First-principles data

formula & symmetry & system & expt. & theory & theoretical bandgap energy [eV] \\
\hline
Fe2CoIr6 & P-31m & under biaxial strain of +4.5% in the (0001) plane & - & optB88-vdW & 0.00 \\
MnPt8 & I4/mmm & shear strain of +6.75% between the [100] and [001] directions & - & HSE & 0.00 \\
Sc2GaN3 & I4/mmm & under biaxial strain of +2% in the (001) plane & - & GLLB-SC & 1.98 \\
hexagonal close-packed Lu & - & under biaxial strain of +1% in the (11-20) plane & unstrained Lu (P63/mmc): band gap = 0 eV (a metal, no gap) & rev-vdW-DF2 & 0.00 \\
Ca2SnSe3 & P-3m1 & fixed Ca2SnS3 cell & - & MS2 & 1.27 \\
Cu2AlGaS2Se2 & C2 & - & - & HSE & 2.18 \\
InGaB2N4 & I-42m & +1.6% uniaxial deformation along [001], cell otherwise fixed & - & GGA-PBEsol & 1.79 \\
SrAg2PbCl6 & R-3 & - & - & GGA-PBEsol & 3.11 \\